Calculated properties

Crystal & Symmetry & lab value & Functional & Remark & Theoretical band gap [eV] \\
\hline
PtTe₂ & P6₃mc, hexagonal & PtTe2 (layered 1T, P-3m1): band gap = 0.5 eV (monolayer, scanning tunneling spectroscopy) & HSE06 & - & 0.0 \\
PtY₇S₅ & Cmcm, orthorhombic & - & HSE06 & - & 0.0 \\
In₅Au₄Sr₂ & Immm, orthorhombic & - & r2SCAN & - & 0.0 \\
DyCs₂Cl₅ & Pnma, orthorhombic & - & HSE06 & 4f levels left out & 6.2 \\
CuTh₂ & I4/mcm, tetragonal & band gap = 0 eV (a metal, no gap) & r2SCAN & - & 0.0 \\
KMnS₂O₈ & P1̄, triclinic & - & HSE06 & - & 2.8 \\
CeK₂RbCl₆ & P2₁/c, monoclinic & - & HSE06 & - & 4.9 \\
NbTlK₂O₄ & Fmm2, orthorhombic & - & HSE06 & - & 3.9 \\
AlCuBi₂S₅ & Cmc2₁, orthorhombic & - & r2SCAN & - & 0.9 \\
GaFeBi₂O₆ & P1, triclinic & - & HSE06 & - & 3.3 \\
TlCoMnS3 & P21/m & - & HSE06 & - & 0.8 \\
BaSiAs₃ & P1, triclinic & - & HSE06 & - & 0.0 \\
ThNiF₆ & Fm3̄m, cubic & - & HSE06 & - & 6.7 \\
Bi₂CaO₄ & C2/m, monoclinic & - & GW (G0W0@r2SCAN) & - & 3.2 \\
Sb₂TeS₅ & Cmcm, orthorhombic & - & HSE06 & - & 0.7 \\
Gd₃SiI₃ & I4₁32, cubic & - & HSE06 & - & 0.0 \\
K3Sc3MoO8 & C2/m & - & r2SCAN+U & - & 1.6 \\
Fe₂YSrO₆ & Pmn2₁, orthorhombic & - & HSE06 & - & 0.1 \\
Hf5Bi & Cmmm & - & r2SCAN & - & 0.0 \\
HgPbTl₂O₂ & P2₁/m, monoclinic & - & r2SCAN+rVV10 & - & 0.3 \\
Zr₄SiTe₅ & C2/m, monoclinic & - & HSE06 & - & 0.0 \\
Pu₃NpK₄O₈ & R3̄m, rhombohedral & - & HSE06 & - & 1.9 \\
YSbO₃ & R3m, rhombohedral & - & HSE06 & - & 4.8 \\
AlFe & Cmmm, orthorhombic & AlFe (Pm-3m): band gap = 0 eV (metallic, no gap) & r2SCAN & - & 0.0 \\